Simulation summary

Compound  Space group  System  Method  Volume [Å³/atom]  experiment
wurtzite aluminum phosphide  P6_3mc, hexagonal  -  GFN1-xTB (tight binding)  21.5  -
Tl4AgInH8  Cmmm, orthorhombic  -  PBE  19.2  -
TiSi3O8  Cmmm  -  PET-OMat-S (machine-learned potential)  8.7  -
zinc-blende GaN  F-43m  -  GFN1-xTB (tight binding)  12.9  GaN (P63mc): volume = 11.52 Å³/atom (diffraction)
CoNi4Si10  Immm, orthorhombic  +2.4% biaxial strain in the (001) plane  PBEsol  13.2  -
D022 tantalum trialuminide  -  -  PET-OMat-S (machine-learned potential)  16.0  volume = 15.75 Å³/atom (293 K, diffraction)
B2 CaCd  Pm-3m, cubic  -  PBE+D3  27.5  -
Ge2STe  Cm  -1% biaxial strain in the (001) plane  PBEsol  22.4  -